{"compound": "AcIO", "space_group": "P4/nmm, no. 129", "method": "r²SCAN+rVV10", "mass per unit volume [g/cm3]": 7.36, "formation energy with respect to competing phases [meV/atom]": -191, "crystal binding energy relative to isolated atoms [eV/atom]": 5.82}
{"compound": "monoclinic wolframite NbO₄Sc", "method": "r²SCAN+rVV10", "total magnetic moment per atom [Bohr magnetons per atom]": 0.0}
{"compound": "Ga₆La (201) surface", "space_group": "C2/m, no. 12", "method": "RPBE", "remark": "on (201), O next to La, H to Ga", "E_ads(dissociated H₂O, adjacent fragments, RPBE) [eV]": -0.64}
{"compound": "Te₃Tl₅ (001) surface", "space_group": "I4/mcm, no. 140", "system": "same orientation, cut at a different position", "method": "r²SCAN+rVV10", "specific surface energy [J m⁻²]": 0.4}
{"compound": "CSSeTa₂", "space_group": "P6₃mc, no. 186", "method": "HSE06", "calculated energy band gap [eV]": 0.0}
{"compound": "AsLuOZn (102) surface", "space_group": "P4/nmm, no. 129", "method": "r²SCAN", "ionization potential [eV]": 3.9}
{"compound": "O₅P₂", "space_group": "C2/c, no. 15", "measured": "O5P2 (amorphous): optical gap 8.6 eV (UV absorption edge)", "method": "GW (G₀W₀@r²SCAN)", "calculated energy band gap [eV]": 8.4}
{"compound": "BaAu2O4", "space_group": "Pnma", "method": "HSE06", "calculated energy band gap [eV]": 3.2}
{"compound": "inverse spinel Ga₂MnO₄ (110) surface", "space_group": "P4₁22, no. 91", "method": "r²SCAN+U", "specific surface energy [J m⁻²]": 1.2}
{"compound": "AgHg₂Zr₅", "space_group": "P4₂/mcm, no. 132", "method": "PBEsol", "bulk elastic modulus [GPa]": 114}
{"compound": "AsMnO₄", "space_group": "P2₁/c, no. 14", "measured": "volume 11.89 Å³/atom (293 K, diffraction)", "method": "r²SCAN", "mean atomic volume [A^3/atom]": 12}
{"compound": "Al₁₂Ga", "space_group": "P1̄, no. 2", "method": "r²SCAN", "mean atomic volume [A^3/atom]": 16}
{"compound": "AlAs₄CuSn₂", "space_group": "I4̄2m, no. 121", "method": "r²SCAN", "mean atomic volume [A^3/atom]": 25}
{"compound": "AlCoO₃", "space_group": "C2/m, no. 12", "method": "r²SCAN", "mean atomic volume [A^3/atom]": 9}
{"compound": "δ2-MoN", "measured": "MoN (P63mc): volume 10.01 Å³/atom (diffraction)", "method": "r²SCAN", "mean atomic volume [A^3/atom]": 10}
{"compound": "Na₂SSe", "space_group": "P3̄m1, no. 164", "method": "DD-RSH-CAM with spin-orbit coupling", "calculated DD-RSH-CAM minimum direct gap minus fundamental gap [eV]": 0.00}